We ran HSEsol on Cs2Sn2O3 (Pnma) and found that its magnetic moment is 0.00 μ_B/atom.

We ran DFT-r2SCAN on orthorhombic lithium ruthenium germanide (LiRuGe) (Cmcm) and found that its magnetic moment is 0.00 μ_B/atom.

We ran DFT-r2SCAN on Li2Ba2MnO4F3 (P-421m) and found that its magnetic moment is 0.00 μ_B/atom.

Experimentally, CoGeMn (Pnma) has a saturation moment per atom of 1.387 μB (polycrystal, 5 K, SQUID magnetometry). When TiNiSi-type CoGeMn is calculated with DFT-PBE, the magnetic moment is 1.24 μ_B/atom.